Computed values

β-tridymite SiO2
functional: PET-OMAD-S (machine-learned potential)
volume: 17.1 Å³ per atom
observed: volume = 15.23 Å³/atom (diffraction)

PbBi2Ca (#123), uniaxial [100] strain of -0.5%
functional: TPSS
volume: 30.6 Å³ per atom

Zr2PbSrO6 (#25), -1.6% isotropic strain within the (010) plane
functional: MACE-MPA-0 (machine-learned potential)
volume: 14.8 Å³ per atom

MoTiSeS (#156), uniaxial [11-20] strain of -0.75%
functional: GGA-PBEsol
volume: 15.1 Å³ per atom

WTaS4 (#187)
functional: rev-vdW-DF2
volume: 18.6 Å³ per atom

CrNbSi (#189)
functional: PET-OMat-S (machine-learned potential)
volume: 14.2 Å³ per atom

NbPb2LaO6 (#38), -0.75% isotropic strain within the (001) plane
functional: GGA-PBE
volume: 18.6 Å³ per atom

Al2CoRu (#123), under 9 GPa pressure
functional: PET-OMat-S (machine-learned potential)
volume: 12.1 Å³ per atom